Computed values

With r2SCAN+DMFT at 600 K with a fixed double counting, we obtain for orthorhombic Dy3Co6Sn5 (space group Immm) (remark: 4f levels left out) a smaller of the magnetic-ion shares of the valence and conduction band edge states in DMFT, taken as 0 when no gap exists or a wide band sets it of 0.00 %. Calculations on the (010) surface of Mn2Pd3 (space group Cmmm) with r2SCAN yield a work function Φ of 4.4 eV. With r2SCAN+DMFT at 600 K with a fixed double counting, paramagnetic, we obtain for orthorhombic SmVSb3 (space group Pbcm) (remark: 4f levels left out; 4f moments left out) an Eg (DMFT, paramagnetic) of 0.0 eV, a largest DMFT instantaneous on-site magnetic moment (z component) of 2.17 Bohr magnetons and a largest long-lived local moment along one axis in paramagnetic DMFT of 1.06 Bohr magnetons. With r2SCAN, we obtain for ThMg2Si2 (space group P-3m1) a mass density of 4.71 g/cm3, an energy above the convex hull of competing phases of 27 meV atom⁻¹ and an E_coh of 4.17 eV/atom. With r2SCAN, we obtain for rhombohedral Zn5Se4S (space group R3m) a formation energy of -0.9 eV/atom. With r2SCAN, we obtain for the (321) surface of Sr3Ni4Zn4 (space group I-43m) (no spin) a γ_surf of 1.0 J m⁻². With r2SCAN+rVV10, we obtain for orthorhombic Hg2ZnTeSe2 (space group Cmc2_1) a net magnetic moment μ of 0.0 μ_B/atom. Measurements on Ga2O3 (C2/m) find a bulk modulus of 182.6 GPa (single crystal, resonant ultrasound spectroscopy). With r2SCAN, we obtain for monoclinic Ga2O3 a bulk modulus K of 182 GPa. Calculations on orthorhombic Gd3Pd4Zn4 (space group Immm) with r2SCAN yield a mass density of 9.19 g/cm3, an energy above the convex hull of competing phases of 22 meV atom⁻¹, an E_coh of 3.81 eV/atom and a DOS at EF of 0.43 per eV per atom. Calculations on hexagonal Cs3OCl (space group P6_3/mmc) with r2SCAN yield a formation energy of -1.6 eV/atom. Calculations on tetragonal Nb4CoSi (space group P4/mcc) (element: Si, hole: whole) with r2SCAN, with a whole hole yield an energy of the first inflection in the silicon K-edge XANES in the full core-hole (FCH) approximation of 1838.7 eV, a position of the first Si K-edge XANES peak (full core hole) of 1844.2 eV, a full-core-hole (FCH) Si 1s photoabsorption cross section at the lowest-energy peak of 0.200 Mb and a position of the silicon K-edge absorption maximum in the full core-hole (FCH) approximation of 1844.2 eV. With HSE06, we obtain for Ba2CuTeO6 (space group I4/mmm) a calculated minimum direct band gap of 3.21 eV, a mass density of 6.87 g/cm3 and an energy above the convex hull of competing phases of 9 meV atom⁻¹. Calculations on the (001) surface of Sr2AuPb2 (space group C2/m) with r2SCAN yield a γ_surf of 0.5 J m⁻². Calculations on the (001) surface of CaFeB (space group P4/nmm) with r2SCAN+rVV10 yield a work function Φ of 3.4 eV. Calculations on the (10-10) surface of SrCa2MgSi2O8 (space group P-3) with r2SCAN yield a γ_surf of 1.2 J m⁻². Calculations on orthorhombic CuCrO4 (space group Cmcm) with DFT (r2SCAN) yield an energy gap Eg of the r²SCAN calculation used as input to G₀W₀ of 0.68 eV. Calculations on monoclinic SrAl2O4 (space group C2) with r2SCAN yield a shear modulus of elasticity of 47 GPa and a modulus of elasticity of 118 GPa. Calculations on rhombohedral Pb4Bi2Te7 (space group R-3m) with r2SCAN yield a net magnetic moment μ of 0.0 μ_B/atom. With r2SCAN, we obtain for the tetragonal MgBeTe2(102) surface (space group I-42d) a γ_surf of 0.4 J m⁻². With derived from the RPA on the spins' coupling (on r2SCAN+U's orbitals), we obtain for monoclinic CrCl2F (space group C2/m) (remark: too small to rank the orders) an EFM − E_AFM for the lowest antiparallel configuration (RPA) of 0.2 meV per magnetic atom. Calculations on orthorhombic Sr2AsF (space group Pmmn) with HSE06 yield a calculated energy band gap of 1.3 eV. With r2SCAN, we obtain for tetragonal Fe3Pd13 (space group P4/mmm) a net magnetic moment μ of 0.9 μ_B/atom. With HSE06, we obtain for orthorhombic CaMoO3 a calculated energy band gap of 1.3 eV. With r2SCAN, we obtain for MgSiAsP (space group Cc) a shear modulus of elasticity of 35 GPa and a modulus of elasticity of 90 GPa.